r²SCAN+rVV10 run on CaSb4Te7 [P-3m1] finished: volume = 32.9 Å³ per atom
r²SCAN+U run on Ni2Mo3O8 [P6_3mc] finished: volume = 10.9 Å³ per atom
r²SCAN+rVV10 run on Cu2Nb3Se6 [Cmc2_1] finished: volume = 19.7 Å³ per atom
r2SCAN meta-GGA run on Sr2Sc2(B2O5)(BO3)2 [P-1] finished: volume = 11.6 Å³ per atom; vs observed: volume 11.60 Å³/atom (diffraction)
r2SCAN meta-GGA run on CuFeIrS4 [Imma] finished: volume = 16.5 Å³ per atom
r²SCAN+rVV10 run on Nb5S2 [I4/mmm] finished: volume = 17.1 Å³ per atom
r2SCAN meta-GGA run on ordered Mg0.25Zn0.75S [I-42m] finished: volume = 20.3 Å³ per atom
HSEsol run on YTa3N6 [P21/m] finished: volume = 11.1 Å³ per atom
HSE06 hybrid DFT run on CaTa2O6 [Pmma] finished: volume = 14.7 Å³ per atom; vs observed: CaTa2O6 (Pnma): volume 12.41 Å³/atom (diffraction)
r2SCAN meta-GGA run on cubic double perovskite Ba2HoTaO6 finished: volume = 15.0 Å³ per atom
r²SCAN+U run on Na2CeMnO4 [P2/m] finished: volume = 13.2 Å³ per atom
r2SCAN meta-GGA run on pyrochlore Lu2Sn2O7 finished: volume = 12.4 Å³ per atom
r2SCAN meta-GGA run on Zr2Pd2Ag [I4/mmm] finished: volume = 18.5 Å³ per atom
r2SCAN meta-GGA run on SmPd2Ge2 [I4/mmm] finished: volume = 18.6 Å³ per atom
r2SCAN meta-GGA run on ScMg15Cu16As16 [Pm], NM calculation finished: volume = 16.3 Å³ per atom
r2SCAN meta-GGA run on Ca7FeRu16O48 [P-31m] finished: volume = 12.3 Å³ per atom